Simulation summary

Within r2SCAN+rVV10, W3HfS8 (space group P-6m2) is found to have an average DOS within approximately ±0.4 eV of the Fermi level of 0.093 states/eV per atom.

orthorhombic Si3C2Ge (space group Cmc2_1) was studied in DFT-PBEsol, where its average DOS within approximately ±0.4 eV of the Fermi level equals 0.209 states/eV per atom.

orthorhombic HfMoWTiO8 (space group Pmmm) ((100)-plane biaxial strain: +1%) was studied in DFT-PBE (remark: doubtful: the average over energy may be far from the value at the Fermi level itself, and can even change the other way), where its average DOS within approximately ±0.4 eV of the Fermi level equals 0.482 states/eV per atom.

orthorhombic Hf2TaGeO8 (space group Pmm2) (pressurized to 6 GPa) was studied in WC, where its average DOS within approximately ±0.4 eV of the Fermi level equals 0.174 states/eV per atom.

Within PBE+D3(BJ), hexagonal WNb3S8 (space group P-6m2) ((0001)-plane biaxial strain: -1%) (remark: doubtful) is found to have an average DOS within approximately ±0.4 eV of the Fermi level of 0.511 states/eV per atom.

Within DFT-PBE, rhombohedral RuCo2Ni2Si10 (space group R-3m) ((0001)-plane biaxial strain: -1%) is found to have an average DOS within approximately ±0.4 eV of the Fermi level of 0.248 states/eV per atom.

cubic HAuO2 (space group Pa-3) was studied in DFT-PBE, where its average DOS within approximately ±0.4 eV of the Fermi level equals 0.335 states/eV per atom.

HfVSe4 (space group P-3m1) was studied in PBE+D3(BJ), where its average DOS within approximately ±0.4 eV of the Fermi level equals 0.463 states/eV per atom, its degree of spin polarisation around EF equals 59.10 % and its maximum local spin moment equals 1.222 μB.

trigonal InVC2 (space group P3m1) (P3m1 site ordering, fraction of unlike pairs = 20%) was studied in DFT (r2SCAN) (remark: doubtful: a label or description may not fit the structure that was computed), where its average DOS within approximately ±0.4 eV of the Fermi level equals 0.326 states/eV per atom.

monoclinic CuMnOS (space group Pm) was studied in BLYP, where its average DOS within approximately ±0.4 eV of the Fermi level equals 0.325 states/eV per atom and its maximum local spin moment equals 3.729 μB.

Within DFT (LDA), black As (pressurized to 2 GPa) is found to have an average DOS within approximately ±0.4 eV of the Fermi level of 0.153 states/eV per atom.

Within SCAN, monoclinic W3MoGe2Si6 (space group C2/m) (-3% (100) biaxial strain, out-of-plane dimension fixed) is found to have an average DOS within approximately ±0.4 eV of the Fermi level of 0.114 states/eV per atom.

tetragonal K3BiNb2O9 (space group P4mm) (+3.6% (001) biaxial strain, out-of-plane dimension fixed) was studied in DFT-PBE, where its average DOS within approximately ±0.4 eV of the Fermi level equals 0.212 states/eV per atom and its average in-plane stress (tensile positive) equals 10.02 GPa.

orthorhombic In3Na5O4 (space group Pmm2) (+1% uniaxial deformation along [010], cell otherwise fixed) was studied in DFT-PBE (remark: doubtful), where its average DOS within approximately ±0.4 eV of the Fermi level equals 0.128 states/eV per atom.

tetragonal Pt2NCl (space group P4_2) (in the Pd2NCl lattice) was studied in DFT-PBE, where its average DOS within approximately ±0.4 eV of the Fermi level equals 0.531 states/eV per atom.

hexagonal Ta2InSnS4 (space group P-6m2) was studied in DFT-PBE, where its average DOS within approximately ±0.4 eV of the Fermi level equals 0.342 states/eV per atom.

Experiment gives Mn3GaC (Pm-3m) an ordered moment of 1.8 μB (for Mn, neutron diffraction). Within AM05, antiperovskite Mn3GaC (space group Pm-3m) (spins ferromagnetic) is found to have an average DOS within approximately ±0.4 eV of the Fermi level of 0.899 states/eV per atom, a degree of spin polarisation around EF of -24.45 % and a maximum local spin moment of 1.350 μB.

Within DFT (r2SCAN), orthorhombic PtNi3Si4 (space group Pmc2_1) is found to have an average DOS within approximately ±0.4 eV of the Fermi level of 0.264 states/eV per atom.

Within DFT-PBE, MgCu7O8 (space group Pm) is found to have an average DOS within approximately ±0.4 eV of the Fermi level of 1.012 states/eV per atom.

Within DFT-PBEsol, tetragonal Fe9Co5Ni2 (space group P4/mmm) (-3.6% uniaxial deformation along [100], cell otherwise fixed) is found to have an average DOS within approximately ±0.4 eV of the Fermi level of 0.963 states/eV per atom, a degree of spin polarisation around EF of -56.66 %, a maximum local spin moment of 2.613 μB and a σ (uniaxial, tension positive) of -9.882 GPa.

SbVS4 (space group P63/mmc) (on the lattice of SbVSe4) was studied in optB86b-vdW, where its average DOS within approximately ±0.4 eV of the Fermi level equals 0.678 states/eV per atom, its degree of spin polarisation around EF equals 53.39 % and its maximum local spin moment equals 1.122 μB.

tetragonal FeCoPt6 (space group P4mm) was studied in DFT-PBE, where its average DOS within approximately ±0.4 eV of the Fermi level equals 1.194 states/eV per atom and its maximum local spin moment equals 3.192 μB.

Hf7NbC4 (space group R3m) was studied in DFT (r2SCAN), where its average DOS within approximately ±0.4 eV of the Fermi level equals 0.396 states/eV per atom.

Within DFT-PBEsol, tetragonal Fe7Co4Ni3 (space group P4/mmm) is found to have an average DOS within approximately ±0.4 eV of the Fermi level of 1.055 states/eV per atom, a degree of spin polarisation around EF of -68.15 % and a maximum local spin moment of 2.721 μB.